Simulation summary

ordered Hf$_{0.4}$Ti$_{0.6}$C (R$\bar{3}$m, #166), W substituting for Ti (site 2 of 2), 16.7% W
functional: DFT-LDA
density of states N(E) averaged over approximately E$_{F}$ ± 0.4 eV: 0.213 states/eV per atom

In$_{4}$Cu (Ccce, #68)
functional: PET-MAD-S 1.6 (machine-learned potential)
V/N: 23.2 Å^3/atom

anti-CdCl2-type Cs$_{2}$O (R$\bar{3}$m, #166), (11$\bar{2}$0)-oriented surface, 10.3 Å film
functional: HSE06@PBE
calculated minimum direct energy gap: 2.127 eV
measured: bulk Cs2O (R-3m): smallest direct gap = 2.2 eV (powder, 4.2 K, optical absorption)

NaBiF4 (sodium bismuth tetrafluoride) (R-3m), (11-20) surface, 8.0-Å-thick slab
functional: HSE06@PBE
valence band maximum below the vacuum level: 7.57 eV

In4AlP2As3 (C2), (100) surface, 18.7 Å film
functional: PBE0@PBE
electron affinity (EA): 2.89 eV

Cu$_{2}$AgNi (I$\bar{4}$m2, #119)
functional: r2SCAN+rVV10
density of states N(E) averaged over approximately E$_{F}$ ± 0.2 eV: 0.450 states/eV per atom
⟨v$_{F}$⟩: 6.011 10⁵ m/s

In4GaP4As (Cm), (010) surface, 8.2 Å film
functional: PBE+D3(BJ)
remark: doubtful: it includes the strain energy of another functional's geometry
E$_{surf}$: 0.81 J/m^2

SnSeS, (110) film, about 8 Å thick ({100} on the underlying cubic axes), with O for the outermost S
functional: DFT (PBEsol)
nearest-neighbor distance averaged over all atoms: 2.407 Å
distance between the outermost atomic planes: 6.271 Å
nearest-neighbor distance between a substituted site and the rest of the film: 2.044 Å

TaSiC2 (P63mc)
functional: MACE-MPA-0 (machine-learned potential)
remark: without LO-TO splitting
highest-frequency Γ mode without LO–TO splitting: 621 cm^-1

ordered Mg$_{0.5}$Zn$_{0.5}$O (R3m, #160), (11$\bar{2}$0)-oriented surface, 4.9 Å film
functional: DFT (PBEsol)
remark: doubtful: it includes the strain energy of another functional's geometry
E$_{surf}$: 1.42 J/m^2

ordered Ga$_{0.6}$Al$_{0.4}$As$_{0.8}$Sb$_{0.2}$ (Cm, #8)
functional: SCAN
calculated occupied-unoccupied gap: 0.000 eV

HSnPO$_{3}$ (Cc, #9), 2D sheet, 1 layer
functional: r2SCAN+rVV10
distance between the outermost atomic planes: 4.602 Å
a: 4.557 Å
b lattice parameter: 6.014 Å

MgSiTe3 (R3m), Ge substituting for Si, 1 in 7
functional: rVV10
substitution energy E$_{sub}$: -0.34 eV

ordered Al$_{0.25}$In$_{0.5}$Ga$_{0.25}$N (Pm, #6)
functional: DFT (r2SCAN)
calculated bandgap: 0.93 eV

ordered HgSe$_{0.25}$S$_{0.75}$ (P$\bar{4}$3m, #215)
functional: WC
calculated bandgap: 0.00 eV

C14 HfAl2 (P63/mmc), neutral B interstitial, 36-atom cell
functional: r2SCAN+rVV10
density of states N(E) averaged over approximately E$_{F}$ ± 0.4 eV: 0.328 states/eV per atom

ordered Al$_{0.5}$Ga$_{0.5}$N (R$\bar{3}$m, #166)
functional: DFT-LDA
remark: doubtful
directional harmonic mean hole mass ⟨1/m$_{h}$*⟩⁻¹: 0.952 mₑ

Ga$_{4}$C (R$\bar{3}$m, #166), neutral Ga vacancy (4-fold site), 30-atom cell
functional: DFT (PBEsol)
density of states N(E) averaged over approximately E$_{F}$ ± 0.4 eV: 0.302 states/eV per atom

In4AlP5 (R3m), Zn substituting for In (site 2 of 4), 25% Zn
functional: DFT (PBE)
a: 4.071 Å
c-axis lattice parameter: 50.16 Å
average bond length at the dopant site (4 nearest neighbors): 2.427 Å
relative change in mean atomic volume: -4.964 %

In2SeS (Cm), sheet, 2 layers
functional: HSE06@PBE
remark: doubtful
valence band maximum below the vacuum level: 6.00 eV

fcc Ti, (111)-oriented surface, 19.0 Å film
functional: revPBE
density of states N(E) averaged over approximately E$_{F}$ ± 0.2 eV: 1.822 states/eV per atom

ordered Hf$_{0.5}$Ti$_{0.5}$Si$_{2}$ (F222, #22), Nb substituting for Ti, 1 in 6
functional: DFT (PBE)
a: 4.943 Å
b lattice parameter: 8.470 Å
c-axis lattice parameter: 8.757 Å
average bond length at the dopant site (10 nearest neighbors): 2.769 Å
relative change in mean atomic volume: 0.148 %

ordered MgGe$_{0.5}$Si$_{0.5}$O$_{3}$ (R3, #146), neutral Mg vacancy (site 1 of 2), 40-atom cell
functional: LAK
calculated maximum gap around the Fermi energy: 5.373 eV
calculated occupied-unoccupied gap: 0.017 eV

ZrO$_{2}$ (P4$_{2}$/nmc, #137), (100)-oriented surface, 3.6 Å film
functional: DFT (PBEsol)
electron affinity (EA): 2.63 eV
measured: ZrO2 (phase not stated): electron affinity = 2.5 eV